Formula & Space group & Case & Functional & Volume [Å³ per atom] & observed \\
\hline
Mg-Cu-Zn compound MgCuZn & Imma & +0.8% biaxial strain parallel to (001) & PET-MAD-S 1.6 (machine-learned potential) & 14.9 & - \\
ordered BaTi$_{0.5}$Zr$_{0.5}$O$_3$ & P4/mmm & ε_[100] = -1%, uniaxial & rigid-ion Morse (force field) & 13.7 & - \\
calcium titanium manganese oxide (Ca$_2$Ti$_2$MnO$_8$) & C2/m & +1% biaxial strain parallel to (001) & PET-OMat-S (machine-learned potential) & 12.5 & - \\
lead bismuth niobium oxide (Pb$_2$BiNbO$_6$) & Pmm2 & - & MACE-MPA-0 (machine-learned potential) & 18.0 & - \\
A15 Nb3Ga & Pm-3n & - & PET-MAD-S 1.6 (machine-learned potential) & 17.4 & volume 17.21 Å³/atom (diffraction) \\
W-Fe-Al compound WFe$_2$Al & I4/mmm & - & optB86b-vdW & 12.4 & - \\
Te3O4 & Pmmm & at 4 GPa & PBE+D3(BJ) & 19.9 & - \\
AuCuBrI & P3m1 & - & PET-MAD-S 1.6+D3(BJ) (machine-learned potential) & 25.9 & - \\